r2SCAN predicts that SrGa2Si2O8 (Pnma) has a shear elastic modulus of 35 GPa and a Young's modulus E of 91 GPa.

r2SCAN gives Hf3ZrO8 (P2) a shear elastic modulus of 78 GPa and a Young's modulus E of 205 GPa.

r2SCAN predicts that LaPtGe2 (Cmcm) has a shear elastic modulus of 48 GPa and a Young's modulus E of 126 GPa.

r2SCAN gives Cs2Mg3H8 (C2/m) a shear elastic modulus of 12 GPa and a Young's modulus E of 31 GPa.

r2SCAN predicts that α-zinc molybdate has a shear elastic modulus of 28 GPa and a Young's modulus E of 73 GPa.

r2SCAN predicts that protactinium monocarbide (Fm-3m) has a shear elastic modulus of 85 GPa and a Young's modulus E of 220 GPa.

r2SCAN gives Ti2SbP (P63/mmc) a shear elastic modulus of 77 GPa and a Young's modulus E of 190 GPa.

r2SCAN predicts that InB3O6 (C2) has a shear elastic modulus of 22 GPa and a Young's modulus E of 61 GPa.

r2SCAN gives Zr3Zn3N (Fd-3m) a shear elastic modulus of 87 GPa and a Young's modulus E of 215 GPa.

r2SCAN gives WC-type zirconium monotelluride a shear elastic modulus of 59 GPa and a Young's modulus E of 147 GPa.

r2SCAN+rVV10 predicts that strontium thioaluminate (Cccm) has a shear elastic modulus of 27 GPa and a Young's modulus E of 67 GPa.

r2SCAN predicts that BaAs2P (C2/m) has a shear elastic modulus of 23 GPa and a Young's modulus E of 59 GPa.

r2SCAN predicts that NiAlGe (F-43m) has a shear elastic modulus of 59 GPa and a Young's modulus E of 155 GPa.

r2SCAN gives Y3InO6 (R-3) a shear elastic modulus of 62 GPa and a Young's modulus E of 163 GPa.

r2SCAN predicts that InGaTe3 (Cc) has a shear elastic modulus of 14 GPa and a Young's modulus E of 36 GPa.

r2SCAN gives Li2CaZn4 (I4/mmm) a shear elastic modulus of 21 GPa and a Young's modulus E of 54 GPa.

r2SCAN predicts that La8Ge5Te (I-4) has a shear elastic modulus of 27 GPa and a Young's modulus E of 68 GPa.

r2SCAN gives CaAuGa (Pnma) a shear elastic modulus of 29 GPa and a Young's modulus E of 77 GPa.

r2SCAN predicts that Ni2MnTe3 (P21/m) has a shear elastic modulus of 12 GPa and a Young's modulus E of 30 GPa.

Experiment gives ZnS (F-43m) a shear modulus of 30.9 GPa (isotropic average of measured elastic constants) and a Young's modulus of 74.5 GPa (Cleartran). r2SCAN gives zincblende zinc sulphide (F-43m) a shear elastic modulus of 36 GPa and a Young's modulus E of 93 GPa.

r2SCAN gives TiMo5 (C2/m) a shear elastic modulus of 102 GPa and a Young's modulus E of 270 GPa.

r2SCAN gives ZrVGe (I4/mmm) a shear elastic modulus of 85 GPa and a Young's modulus E of 210 GPa.

r2SCAN predicts that HfCdZn4 (F-43m) (NM calculation) has a shear elastic modulus of 22.6 GPa and a Young's modulus E of 63.2 GPa.

r2SCAN predicts that La2(CN2)3 (C2/m) has a shear elastic modulus of 30 GPa and a Young's modulus E of 80 GPa.